HgGaTeI₃ (space group P1) by r²SCAN+rVV10 → modulus of rigidity (G) 6 GPa, Young modulus 14 GPa
Mn₄SiTe₂ (space group I4/mmm) by HSE06 → computed VBM–CBM gap 0.99 eV
copper ruthenium sulfide (Cu₂RuS₃) (space group I4/mmm) by r²SCAN+rVV10 (remark: the magnetic order is undecided) → magnetization M 0.00 μB per atom
Ba2NiAlN3 (space group Pmc21) by r2SCAN → magnetization M 0.00 μB per atom
indium tin antimonide (InSn₂Sb) (space group Pmmn) by r²SCAN+rVV10 → magnetization M 0.00 μB per atom
Co-Al compound Co₅Al₆ (space group Immm) by r2SCAN (remark: the magnetic order is undecided) → highest magnetic moment on any atom 0.52 μB, net magnetization 0.00 T, magnitude of the spin polarisation of the Fermi-level density of states 0.00 %, energy of the lowest non-ferromagnetic order relative to the ferromagnetic state -3 meV per magnetic atom
Mn6Ga2Ge (space group C2/m) by r2SCAN → E_f -0.17 eV/atom
Mo2O3 (space group Pbcn) by r²SCANh → volume per atom 10.6 A^3/atom
β-Si3N4 (space group P63/m) by derived from r²SCAN and from diffusion Monte Carlo on cohesion (with LDA's fixed nodes) → DMC cohesive energy density 0.585 eV/Å³
magnesium vanadium oxide (MgV₂O₆) (space group C2/m) by r²SCAN+rVV10 → volume per atom 10.8 A^3/atom [experimental value: volume = 11.28 Å³/atom (diffraction)]
niobium iron boride (NbFeB₂) (space group Amm2) by PBEsol → modulus of rigidity (G) 156 GPa, Young modulus 393 GPa
scandium tin telluride (Sc₂SnTe₅) (space group Cm) by r²SCAN+rVV10 → volume per atom 30.8 A^3/atom
TiCr2 (space group Fd-3m) by r2SCAN → density 6.35 g/cm3, signed distance to the hull of all other phases (positive above) 82 meV/atom, cohesion energy 3.80 eV/atom, N(E_F) 0.46 per eV per atom
MnFe₃In₃GaO₁₂ (space group Cmcm) by r²SCAN+U → magnetization M 0.00 μB per atom
Fe₂GeO₅(101) (space group P2/m) by r2SCAN → surface formation energy 1.16 J/m2
indium vanadium oxide (InV₃O₈) (space group C2) by r²SCAN+U → compression modulus 94 GPa
CrTi2N3 (space group Immm) by r2SCAN → computed VBM–CBM gap 0.00 eV
tantalum nickel boride (TaNiB) (space group Pnma) by PBEsol → volume per atom 10.7 A^3/atom
rubidium neodymium tantalum oxide (RbNdTa₂O₆) (space group P4/mmm) by r2SCAN → density 6.90 g/cm3, signed distance to the hull of all other phases (positive above) 158 meV/atom, N(E_F) 0.19 per eV per atom
NiGe(BO₃)₂ (space group R3̄) by r²SCAN+U → computed min. direct gap 4.62 eV
K₂NaSbCl₆(111̄) (space group P2₁/c) by r2SCAN → surface formation energy 0.22 J/m2
Be₃B₂C (space group Pnma) by r2SCAN → compression modulus 158 GPa
Rh2Pt3Zn3 (space group Pmmm) by r2SCAN → relative mass loss Δm/m_0 for the first Zn removal step 9.9 %
Be₇SiB₂C₂ (space group Fd3̄m) by diffusion Monte Carlo on cohesion (with LDA's fixed nodes, against r²SCAN) → ΔE_coh (DMC − DFT) -0.37 eV/atom
Ni9N (space group P312) by r2SCAN → computed VBM–CBM gap 0.00 eV
Ni-Au-Sn-Bi compound NiAuSn₂Bi₄ (space group P3m1), spin polarization neglected by r²SCAN+rVV10 → E_f -0.07 eV/atom
Be(NO₃)F (space group R3) by r²SCAN+rVV10 → E_f -1.50 eV/atom
YbCd₇Al₄As₄S₈ (space group R3m) by r²SCAN+rVV10 → volume per atom 24.4 A^3/atom
NbCo2 (space group Immm) by vdW-DF-cx → magnetization M 0.53 μB per atom
aluminum iridium oxide (Al₂IrO₅) (space group C2/c) by r2SCAN → E_f -2.35 eV/atom
titanium nitride (TiN) by r2SCAN → modulus of rigidity (G) 202 GPa, Young modulus 495 GPa [experimental value: shear modulus = 192 GPa (cubic), Young's modulus = 440 GPa]
MgVCrCuZnSn (space group C2/m) by r2SCAN → E_f -0.09 eV/atom